First-principles data

## Pd2Ni2AuIn5 (space group Pm)
PBEsol results
lattice constant a: 5.381 Å
lattice constant b: 4.392 Å
lattice constant c: 7.705 Å
β of the conventional cell: 90.13 °

## GeSiO4 (space group P21212)
PBE results
lattice constant a: 4.236 Å
lattice constant b: 4.682 Å
lattice constant c: 5.256 Å
density: 5.247 g/cm³
mean distance to the nearest neighbour: 1.822 Å
shortest distance between two atoms: 1.794 Å

## Pb2SeTe (space group R-3m)
LDA results
lattice constant a: 4.388 Å
lattice constant c: 21.46 Å
density: 8.644 g/cm³
mean distance to the nearest neighbour: 3.068 Å
shortest distance between two atoms: 3.033 Å

## Zn3SSe2 (space group P3m1), As_Se (site 1 of 2), 1/8 substitution
PBE results
lattice constant a: 3.961 Å
lattice constant c: 9.838 Å
mean distance from the doped site to its 4 nearest neighbours: 2.431 Å
change in volume per atom: -0.282 %

## HfZrN2 (space group P4/mmm)
PBE results
lattice constant a: 3.228 Å
lattice constant c: 4.566 Å

## AlB5N6 (space group Cm)
rVV10 results
lattice constant a: 13.09 Å
lattice constant b: 2.598 Å
lattice constant c: 7.110 Å

## TaCo2 (space group Fd-3m), Fe_Co, 1/16 substitution
PBEsol results
lattice constant a: 6.643 Å
mean distance from the doped site to its 6 nearest neighbours: 2.336 Å
change in volume per atom: 0.164 %

## AlInN2 (space group Cm), C_N (site 3 of 4), 1/16 substitution
r2SCAN results
lattice constant a: 12.22 Å
lattice constant b: 3.288 Å
lattice constant c: 5.808 Å
mean distance from the doped site to its 4 nearest neighbours: 2.081 Å
change in volume per atom: 0.805 %

## Sr2TiMnO6 (space group P4/mmm)
PBEsol results
remark: not the ground state
lattice constant a: 3.847 Å
lattice constant c: 7.632 Å

## Sr2CuO3 (space group Immm)
PBE results
lattice constant a: 3.546 Å
lattice constant b: 3.974 Å
lattice constant c: 12.66 Å
experiment: a = 12.709, b = 3.914, c = 3.499 Å (orthorhombic, linear Cu-O chains, powder X-ray diffraction, on the paper's own axes)

## ZrTiSi4 (space group F222)
PBEsol results
lattice constant a: 4.919 Å
lattice constant b: 8.413 Å
lattice constant c: 8.746 Å
density: 4.614 g/cm³
mean distance to the nearest neighbour: 2.590 Å
mean distance from Ti to its 10 nearest neighbours: 2.741 Å

## La3YO6 (space group P3m1), N_O (site 3 of 6), 1/18 substitution
LDA results
lattice constant a: 3.828 Å
lattice constant c: 11.81 Å
mean distance from the doped site to its 6 nearest neighbours: 2.690 Å
change in volume per atom: 0.574 %

## CoFe (space group P21/m)
PBE results
lattice constant a: 2.470 Å
lattice constant b: 4.014 Å
lattice constant c: 4.703 Å
density: 8.314 g/cm³
mean distance to the nearest neighbour: 2.431 Å
β of the conventional cell: 100.5 °
experiment: CoFe (phase not stated): density = 8031 kg/m³

## WMo3Se8 (space group Pmm2), Ta_Mo (site 1 of 3), 1/6 substitution
rev-vdW-DF2 results
lattice constant a: 3.329 Å
lattice constant b: 12.88 Å
lattice constant c: 5.766 Å
mean distance from the doped site to its 6 nearest neighbours: 2.569 Å
change in volume per atom: 0.354 %

## MoSiO4 (space group Cmmm)
PBEsol results
lattice constant a: 6.343 Å
lattice constant b: 6.548 Å
lattice constant c: 2.686 Å

## R-MnO2
LDA results
remark: not the ground state
lattice constant a: 8.824 Å
lattice constant b: 2.807 Å
lattice constant c: 4.569 Å
density: 5.103 g/cm³
mean distance to the nearest neighbour: 1.862 Å
shortest distance between two atoms: 1.857 Å
experiment: a = 9.323, b = 2.848, c = 4.453 Å (diffraction, on the paper's own axes), density = 4.83 g/cm³ (ramsdellite, measured specific gravity)

## GeSi5N8 (space group Pm)
PBE results
lattice constant a: 7.715 Å
lattice constant b: 2.955 Å
lattice constant c: 7.742 Å

## antiperovskite MgCNi3, Li_Mg, dopant: Li, 12.5%
PBEsol results
lattice constant a: 3.765 Å
mean distance from the doped site to its 12 nearest neighbours: 2.604 Å
change in volume per atom: -0.658 %

## In2AsP (space group P-4m2), Sb_As, 1/8 substitution
PBE results
lattice constant a: 4.311 Å
lattice constant c: 6.112 Å
mean distance from the doped site to its 4 nearest neighbours: 2.799 Å
change in volume per atom: 1.363 %

## TaNb2 (space group Fmmm)
PBE results
lattice constant a: 3.308 Å
lattice constant b: 4.695 Å
lattice constant c: 14.04 Å
density: 11.17 g/cm³
mean distance to the nearest neighbour: 2.865 Å
shortest distance between two atoms: 2.865 Å

## Mg2CoZnO4 (space group Pmm2), Sb_Co, 1/4 substitution
PBEsol results
lattice constant a: 3.005 Å
lattice constant b: 3.028 Å
lattice constant c: 8.617 Å
mean distance from the doped site to its 6 nearest neighbours: 2.254 Å
change in volume per atom: 4.748 %

## Pd3Ga7 (space group Im-3m)
r2SCAN results
lattice constant a: 8.780 Å
experiment: a = 8.772 Å

## Pb2SnSe3 (space group P-3m1), Au_Sn, 1/4 substitution
PBE results
lattice constant a: 4.304 Å
lattice constant c: 10.65 Å
mean distance from the doped site to its 6 nearest neighbours: 2.921 Å
change in volume per atom: -2.986 %

## Hf3Si3N8 (space group R3), C_N (next to 3 Si), 1/16 substitution
PBE results
lattice constant a: 9.327 Å
lattice constant c: 6.683 Å
mean distance from the doped site to its 3 nearest neighbours: 1.909 Å
change in volume per atom: 1.225 %

## 2H-TaS2
PBE+D3(BJ) results
lattice constant a: 3.301 Å
lattice constant c: 12.03 Å
experiment: a = 3.315, c = 12.1 Å (2H(a))

## PbSn2O3 (space group P4/nmm), Bi substituting for Sn (site 2 of 2), 1 in 8
rev-vdW-DF2 results
lattice constant a: 3.896 Å
lattice constant c: 14.48 Å
mean distance from the doped site to its 4 nearest neighbours: 2.284 Å
change in volume per atom: -2.887 %

## CaCuP (space group P63/mmc), Zn_Cu, 1/8 substitution
r2SCAN results
lattice constant a: 4.000 Å
lattice constant c: 8.042 Å
mean distance from the doped site to its 3 nearest neighbours: 2.341 Å
change in volume per atom: 1.098 %

## NbSiAs (space group P4/nmm), Ge_Si, 1/8 substitution
r2SCAN results
lattice constant a: 3.512 Å
lattice constant c: 7.920 Å
mean distance from the doped site to its 8 nearest neighbours: 2.600 Å
change in volume per atom: 0.609 %

## ZnPS3 (space group C2/m)
r2SCAN+D3(BJ) results
lattice constant a: 5.932 Å
lattice constant b: 10.27 Å
lattice constant c: 6.716 Å
density: 3.268 g/cm³
mean distance to the nearest neighbour: 2.126 Å
β of the conventional cell: 107.0 °
experiment: a = 5.97 Å (on the paper's own axes), density = 3.24 g/cm³ (monoclinic, calculated from lattice parameters, X-ray)

## LiTi3S6 (space group P-3m1), Zr_Ti (site 2 of 2), 1/9 substitution
PBE+D3(BJ) results
lattice constant a: 3.391 Å
lattice constant c: 17.20 Å
mean distance from the doped site to its 6 nearest neighbours: 2.526 Å
change in volume per atom: 1.944 %

## HfPtSi (space group Pnma)
PBEsol results
lattice constant a: 6.523 Å
lattice constant b: 3.871 Å
lattice constant c: 7.499 Å
density: 14.09 g/cm³
mean distance to the nearest neighbour: 2.548 Å
shortest distance between two atoms: 2.461 Å
experiment: a = 6.549, b = 3.883, c = 7.506 Å (diffraction, on the paper's own axes)

## InGa2As3 (space group P21), Si_Ga (site 1 of 2), 1/8 substitution
PBEsol results
lattice constant a: 4.160 Å
lattice constant b: 6.679 Å
lattice constant c: 10.82 Å
mean distance from the doped site to its 4 nearest neighbours: 2.417 Å
change in volume per atom: -0.249 %